Calculated properties

DFT-PBEsol run on NiRu in P-3m1, #164 finished: formation energy = 0.11 eV per atom
HISS+SOC run on GePb7Sn2 in R3m, #160 finished: calculated band gap = 0.00 eV
PET-OMAD-S (machine-learned potential) run on Ta2O5 in Pmmn, -3% uniaxial strain along [010] (remark: doubtful) finished: energy relative to the unstrained cell = 9.486 meV/atom, uniaxial stress, positive in tension = -7.087 GPa
r²SCAN+D3(BJ) run on CuAlCOCl4 in P-1, +1% uniaxial strain along [100] finished: lattice constant a = 6.757 Å, lattice constant b = 6.901 Å, lattice constant c = 8.484 Å, density = 2.347 g/cm³, mean distance to the nearest neighbour = 1.848 Å, shortest distance from Cu to its first shell of neighbours = 1.802 Å; vs experiment: CuAlCOCl4 (P-1): a = 6.875, b = 7.009, c = 8.736 Å (single crystal, 298 K, single-crystal X-ray diffraction, on the paper's own axes)
DFT-HSE06 run on Br6InRb2Sc in R3, #146, lattice fixed to that of K2ScInBr6 finished: calculated band gap = 3.08 eV
GW (G0W0 from r²SCAN) run on LiO2Sc in I4_1/amd, #141 finished: calculated band gap = 6.39 eV
DFT (LDA) run on MgCuP in F-43m finished: hole mass (harmonic mean over directions) = 0.225 m_e
AK13 run on As2O2Se2Sr2Te in C2/m, #12 finished: calculated band gap = 1.12 eV
DFT-PBEsol run on Ga2AlPSb2 in P3m1, +1.5% uniaxial strain along [1-100] finished: density of states within about 0.2 eV of the Fermi level = 0.046 states/eV per atom, energy relative to the unstrained cell = 1.458 meV/atom, uniaxial stress, positive in tension = 1.226 GPa
DFT-PBEsol run on Cd3Zn3S2Te4 in P3m1 finished: lowest optical phonon at the zone centre (negative if imaginary) = 20.13 cm⁻¹
DFT-PBEsol run on MoTaW2 in Pm, #6 finished: lowest optical phonon at the zone centre (negative if imaginary) = 145.8 cm⁻¹, electron-phonon coupling constant λ = 0.176, electrons' mean free path at 300 K = 26.12 nm
PET-OMat-S (machine-learned potential) run on LiNaSe4SnZn in Pc, #7 finished: volume = 28.0 Å³ per atom
PET-OMAD-S (machine-learned potential) run on GaNSc3 in Pm-3m, #221 finished: volume = 16.3 Å³ per atom
DFT-HSE06 run on Ag2GeO6Te in R3, #146, lattice fixed to that of Ag2SiTeO6 finished: calculated band gap = 2.34 eV
DFT-r2SCAN run on cubic InN finished: lattice constant a = 4.999 Å, density = 6.849 g/cm³, mean distance to the nearest neighbour = 2.165 Å, shortest distance from In to its first shell of neighbours = 2.165 Å, longest distance from In to its first shell of neighbours = 2.165 Å; vs experiment: a = 4.98 Å (3C, 298 K), density = 6.97 g/cm³ (cubic, X-ray)
DFT-r2SCAN run on Ba2FeGa in R3m, #160 finished: formation energy = -0.01 eV per atom
DFT-PBEsol run on AsFrNa2Se4 in I-42m, #121 finished: electron effective mass = 0.73 electron masses
WC run on AgAu4In in C2/m, #12 finished: density of states within about 0.2 eV of the Fermi level = 0.319 states/eV per atom
PET-OMat-S (machine-learned potential) run on AsCaLi in P6_3/mmc, #194 finished: elastic constant C44 = 38.63 GPa, Poisson's ratio (Hill average) = 0.177, longitudinal speed of sound in a polycrystal = 5.426 km/s, transverse speed of sound in a polycrystal = 3.397 km/s, elastic Debye temperature = 404.2 K
HISS run on Sc2Pd2Zn in Immm finished: density of states within about 0.2 eV of the Fermi level = 0.482 states/eV per atom
DFT-PBEsol run on monoclinic WO3 in P21/c, +2% uniaxial strain along [010] finished: lattice constant b = 7.661 Å, density = 6.984 g/cm³, mean distance to the nearest neighbour = 1.798 Å; vs experiment: WO3 (P21/c): b = 7.53 Å (on the paper's own axes); unstrained WO3 (P21/c): density = 7.16 g/cm³ (crystalline, approximate)
rVV10 run on Hf2Se4Te2Ti in P3m1, #156 finished: elastic constant C33 = 42.88 GPa, elastic constant C44 = 11.16 GPa, Poisson's ratio (Hill average) = 0.243
DFT-HSE06 run on AlFeGe in P4/nmm, #129, strained +6.75% in shear between [110] and [001] finished: density of states within about 0.2 eV of the Fermi level = 0.301 states/eV per atom, energy relative to the unstrained cell = 13.87 meV/atom, shear stress = 4.707 GPa
MS2 run on CaZnGa3 in I-4m2 finished: density of states within about 0.2 eV of the Fermi level = 0.197 states/eV per atom
mBEEF run on Fe2InMoN in P4/mmm, #123 finished: density of states within about 0.2 eV of the Fermi level = 0.490 states/eV per atom, spin polarisation near the Fermi level = -81.86 %, largest spin moment on one atom = 2.323 μB
DFT-PBEsol run on Ti2VPd in P42/mmc finished: bulk modulus = 170 GPa
rev-vdW-DF2 run on AsLa6P3Se2 in C2, #5, +1.6% (100) biaxial strain finished: density of states within about 0.4 eV of the Fermi level = 0.370 states/eV per atom
MACE-MPA-0 (machine-learned potential) run on CZr3 in R-3c, #167 finished: bulk modulus = 122 GPa
DFT-r2SCAN run on Ca2AuBi in Immm finished: volume = 27.2 Å³ per atom
DFT-PBEsol run on Ge2HfNi2Pd in P4mm, #99, +3% (001) biaxial strain finished: calculated band gap = 0.00 eV
DFT-HSE06 run on ordered Cd0.5Zn0.5S in P3m1, #156 finished: calculated band gap = 2.32 eV
SCAN+rVV10 run on BiF6K2Rb in R3, #146, +3% biaxial strain in (11-20), no Poisson relaxation finished: calculated smallest direct gap = 5.199 eV